DFT results

Formula	Symmetry	Case	Theory	Remark	Result	measured
Th2Cu	I4/mcm	(101) surface, 6.7 Å film	r²SCAN+D3(BJ)	-	work function 3.18 eV	-
tetragonal BaSrBi	No. 139	-	PBEsol	doubtful	C44 12.90 GPa; ν_VRH 0.248; longitudinal sound velocity vl (polycrystalline) 2.604 km s⁻¹; transverse wave speed cT in a polycrystalline solid 1.507 km s⁻¹; Debye characteristic temperature from elastic data 145.8 K	-
hexagonal CdS	-	(11-20) surface, t_film = 6.2 Å	GLLB-SC	-	calculated Eg 3.80 eV	bulk CdS (P63mc): band gap = 2.4 eV (295 K)
monoclinic BiSbTe4	No. 12	(010) surface, t_film = 4.6 Å	PBEsol	-	average nearest-neighbour interatomic distance 2.811 Å; separation of the film's two opposite outermost atomic planes 2.432 Å; minimum atomic pair distance r_min 2.763 Å	-
TiZrNTe2	-	sheet	PBEsol	-	lattice constant a 3.361 Å; distance between the outermost atomic planes 6.365 Å	-
A-type Y2O3	P-3m1	neutral O vacancy (4-fold site), 30-atom cell, O-rich	SevenNet-l3i5 (machine-learned potential)	-	formation enthalpy 6.86 eV	-
monoclinic HfSSe	No. 8	-	rev-vdW-DF2	-	E_f -1.54 eV per atom	-
tetragonal Pb2SSe	No. 129	neutral Pb-on-Se antisite defect, 32-site supercell	PBEsol	doubtful	net spin magnetization integrated over the cell 0.281 μB; maximum local spin moment 0.037 μB	-
trigonal AlBN2	No. 156	(11-20) surface, t_film = 7.1 Å	TPSS	doubtful: it includes the strain energy of another functional's geometry	surface energy γ 1.07 J m-2	-
Y2C electride	R-3m	(11-20) surface, 3.6 Å film	PBE	-	density of states within about 0.2 eV of the Fermi energy 0.931 states/eV per atom	-
orthorhombic MgZn	No. 59	(100) surface, t_film = 4.7 Å	PET-OMat-S (machine-learned potential)	-	surface energy γ 0.71 J m-2	-
tetragonal Pb2ZrTiO6	No. 99	Bi replacing Pb (site 2 of 2), 1-in-8 replacement	PBE	doubtful	net spin magnetization integrated over the cell 0.000 μB; maximum local spin moment 0.000 μB	-
orthorhombic Ag2CuSn	No. 25	-	PBE	-	density of states within about 0.4 eV of the Fermi energy 0.275 states/eV per atom; isotropic shear modulus μ (Hill approximation) 22.34 GPa; Hill-averaged Young's modulus 61.67 GPa; ν_VRH 0.380	-
monoclinic TaZrSe4	No. 15	-	SevenNet-0 (machine-learned potential)	doubtful: it includes the strain energy of another functional's geometry	E_f -1.03 eV per atom	-
Na2CaOF2	P4/mmm	Ag substituting for Ca, under +1% of biaxial strain in the (001) plane (on the ordered crystal's own axes), 1 in 4	PBE+D3(BJ)	doubtful	net spin magnetization integrated over the cell 0.999 μB	-
triclinic Cd4Hg2S3Se3	No. 1	neutral missing Cd atom (site 4 of 4), vs. pure elements, 24 atoms/cell	r2SCAN	-	formation enthalpy 3.89 eV	-
delta-Ni2Al3	No. 164	(0001) surface, t_film = 14.8 Å	PET-OMat-S (machine-learned potential)	-	surface energy γ 1.67 J m-2	-
orthorhombic Nb3Ti5Si8	No. 65	-	PBE	-	density of states within about 0.4 eV of the Fermi energy 0.612 states/eV per atom	-
trigonal Zn2SSe	No. 156	(11-20) surface, t_film = 4.0 Å	PBEsol+D3(BJ)	-	electron affinity (EA) 3.08 eV	-
monoclinic HfTi2	No. 12	(100) surface, t_film = 7.3 Å	r2SCAN	doubtful: it includes the strain energy of another functional's geometry	surface energy γ 1.92 J m-2	-
wurtzite CdTe	P63mc	(11-20) surface, 9.4 Å film	HSE06@PBE	-	calculated Eg (direct) 2.205 eV	CdTe (P63mc): band gap = 1.47 eV (film, UV-Vis absorption)
BiSb3S3Te3	Cm	-	HSE06@PBE	-	calculated Eg (direct) 0.476 eV	-
tetragonal TiCuAl2	No. 123	(110) surface, t_film = 6.0 Å	PET-MAD-S 1.6 (machine-learned potential)	-	surface energy γ 1.60 J m-2	-
tetragonal SrAg2AlSb	No. 107	Na replacing Sr, 1-in-5 replacement	LDA	-	lattice constant a 4.441 Å; lattice constant c 11.23 Å; average nearest-neighbor distance at the 16-coordinate dopant site 3.499 Å; change in average atomic volume -0.628 %	-
rock salt ScS	No. 225	Br replacing S, 1-in-16 replacement	PBEsol	-	substitutional energy 2.02 eV	-
3C-SiC	-	Al replacing Si, 1-in-27 replacement	PBEsol	doubtful: the moment doesn't fit the electron count, so bands are partly filled on this k-mesh	net spin magnetization integrated over the cell 0.765 μB; maximum local spin moment 0.024 μB	-
trigonal InGa3Te2Se2	No. 156	neutral missing Te atom (site 1 of 2), 32-site supercell	HSE06	-	calculated largest energy gap near the Fermi level 0.423 eV; calculated energy of the lowest unoccupied state relative to the highest occupied state 0.409 eV	-
tetragonal RhCuAl4	No. 97	(100) surface, t_film = 8.9 Å	LDA	-	surface energy γ 1.76 J m-2	-
monoclinic MgSiO3	No. 12	(100) surface, t_film = 5.2 Å	HSE06@PBE	-	electron affinity (EA) 3.00 eV	-
monoclinic TaSn3Se8	No. 12	-	rev-vdW-DF2	-	mean atomic volume 26.0 Å³/atom	-
WMoB4	R3m	N substituting for B (site 2 of 4), 1 in 16	LDA	-	density of states within about 0.4 eV of the Fermi energy 0.307 states/eV per atom	-
ZrPtS2Se2	Pm	-	GLLB-SC	doubtful	me* 0.57 m_e	-